First-principles data

formula  symmetry  theory  remark  volume [Å³ per atom]  expt.
rock-salt CrN  Fm-3m  PBEsol  not the ground state  8.4  volume 8.92 Å³/atom (diffraction)
Mg2HfZrO6  R3  PBE  -  11.8  -